compound, symmetry, case, experiment, method, theoretical band gap [eV]
Pd2Si3, P63/mmc, "ε_[0001] = -1.2%, uniaxial", -, HSE, 0.00
S4Te2Zr3, P-3m1, under biaxial strain of -0.5% in the (0001) plane, -, HSE, 0.00
AlIn2Ir3, P4/mmm, under biaxial strain of +2.4% in the (001) plane, -, HSE, 0.00
BaCl4Sr, P4/mmm, -, -, HSE, 6.37
BCRh6Y2, Fm-3m, -, -, HISS, 0.00
HfNbZnC, P-3m1, -, -, r²SCAN, 0.00
MgO4Zn3, P-43m, -, "MgO4Zn3 (alloy, P63mc): band gap 3.83 eV (film, optical absorption)", r²SCAN, 1.83
VW, Fd-3m, "+1.5% biaxial strain in the (111) plane, other dimensions held", -, optB88-vdW, 0.00